Computed values

Formula  Symmetry  System  Functional  Result  observed
KRuO4  I41/a  +4.5% biaxial strain in the (110) plane  SevenNet-0 (machine-learned potential)  mean atomic volume 19.2 Å^3/atom  unstrained KRuO4 (I41/a): volume 17.03 Å³/atom (diffraction)
magnesium tin oxide MgSnO2  I4mm, No. 107  -  SevenNet-l3i5+D3(BJ) (machine-learned potential)  mean atomic volume 16.8 Å^3/atom  -
B27-titanium monoboride  -  +1% equibiaxial strain in (001), other strain components zero  PBE+rVV10L  average DOS within approximately ±0.2 eV of the Fermi level 0.496 states/eV per atom  -
Ta-Co-Al compound TaCo2Al  P4/mmm, No. 123  -  GGA-PBE  lowest zone-center optical phonon frequency (negative if imaginary) 138.7 cm^-1  -
Cl1 I2 Na3  P-3m1, No. 164  (0001) biaxial strain, ε = +1.5%  HSE06@PBE  calculated direct gap Eg,dir 4.232 eV  -
zinc-blende SiGe  F-43m  -0.75% biaxial strain in the (001) plane  r²SCAN  energy difference ΔE with respect to the unstrained lattice 1.344 meV per atom; average in-plane stress (tensile positive) -1.265 GPa  -
Ge1 O3 Sn1  R32, No. 155  -  PBE+D3  hole effective mass mh* harmonically averaged over directions 0.520 m_e  -
Ti-Mo-Ni compound TiMo2Ni9  R3m, No. 160  -  GGA-PBEsol  E_f -0.19 eV per atom  -